formula; symmetry; case; expt.; theory; remark; result
GeSi7; P-43m; electrons as charge carriers; -; HSE06 + SOC; -; "maximum S²σ/τ at 300 K 11 ×10¹⁰ W/(m K² s); maximum S²σ/τ at 600 K 40 ×10¹⁰ W/(m K² s); maximum S²σ/τ at 900 K 81 ×10¹⁰ W/(m K² s)"
V2O5 (vanadium pentoxide); P21/c; -; V2O5 (layered V2O5 (PDF 41-1426), Pmmn): highest zone-centre phonon = 996 cm⁻¹ (powder, operando Raman spectroscopy); r2SCAN+rVV10; without LO-TO splitting; highest phonon wavenumber at q = 0 (without LO–TO splitting) 1038 cm-1
BaLaAgO3; P21/m; -; -; r²SCAN; -; cv at 298 K 0.306 kJ/(kg K)
plattnerite (lead dioxide); -; p-type conduction; -; HSE06 + SOC; -; "S at carrier concentration 1e+18 cm⁻³ and T = 600 K -32 uV/K; S at carrier concentration 1e+19 cm⁻³ and T = 600 K 2 uV/K; S at carrier concentration 1e+20 cm⁻³ and T = 600 K 242 uV/K; S at carrier concentration 1e+21 cm⁻³ and T = 600 K 196 uV/K"
InAlN2; Pna21; -; -; r²SCAN; -; cv at 298 K 0.405 kJ/(kg K)
Sn3S4; C2/m; electrons as charge carriers; -; r2SCAN + SOC; The undoped crystal's own electrons and holes change the coefficient by 10 μV/K or more up to 10¹⁸ per cm³ at 600 K and up to 10¹⁹ at 900 K, and the second set's often at heavier doping and lower temperature too. Those values hang on the gap, and on giving electrons and holes the same relaxation time. r2SCAN usually makes a gap too narrow. HSE06 gives these bands a gap of 0.73 eV; "maximum S²σ/τ at 300 K 14 ×10¹⁰ W/(m K² s); maximum S²σ/τ at 600 K 40 ×10¹⁰ W/(m K² s); maximum S²σ/τ at 900 K 64 ×10¹⁰ W/(m K² s)"
Y2MgSnO6; R3; -; -; r²SCAN; signs depend on the cell's orientation; "electro-optic tensor element r13 1.93 pm/V; electro-optic tensor element r22 0.85 pm/V; electro-optic tensor element r11 -0.62 pm/V; electro-optic tensor element r33 -0.54 pm/V; electro-optic tensor element r51 0.25 pm/V; electro-optic tensor element r41 -0.18 pm/V"
RbCaFe4As4; P4/mmm; -; -; r²SCAN; has imaginary modes; "largest imaginary phonon frequency -53 cm-1; largest phonon frequency in the Brillouin zone 282 cm-1"
RbLiSO4 (lithium rubidium sulfate); P21/c; -; -; r²SCAN; -; cv at 298 K 0.630 kJ/(kg K)
Ag3VS4; Pmn21; -; -; r²SCAN; -; static relative permittivity 13.5
CaPdTe; P63/mmc; p-type conduction; -; HSE06 + SOC; -; "S at carrier concentration 1e+18 cm⁻³ and T = 900 K 81 uV/K; S at carrier concentration 1e+19 cm⁻³ and T = 900 K 187 uV/K; S at carrier concentration 1e+20 cm⁻³ and T = 900 K 129 uV/K"
Na2Zn2Si2O7; Ama2; -; -; r²SCAN; -; "ferroelectric switching barrier (upper bound) 252 meV atom⁻¹; upper bound on the polar well depth 212 meV atom⁻¹; nonpolar reference energy per atom above the polar state 212 meV atom⁻¹"
Ba2Sn; Pnma; -; -; r²SCAN; -; "rms vibrational amplitude of barium along a single axis at T = 298 K 0.150 Å; rms vibrational amplitude of tin along a single axis at T = 298 K 0.140 Å"
Cu2ZnSiTe2Se2; C2; p-type conduction; -; HSE06 + SOC; -; "maximum S²σ/τ at 300 K 8.2 ×10¹⁰ W/(m K² s); maximum S²σ/τ at 600 K 31 ×10¹⁰ W/(m K² s); maximum S²σ/τ at 900 K 56 ×10¹⁰ W/(m K² s)"
Li2BaMg(PO4)2; P-3; -; -; r²SCAN; -; highest polar LO phonon frequency 1112 cm-1
ZnNiAl4O8; R3m; -; -; r2SCAN+U and HSE06; -; highest polar LO phonon frequency 837 cm-1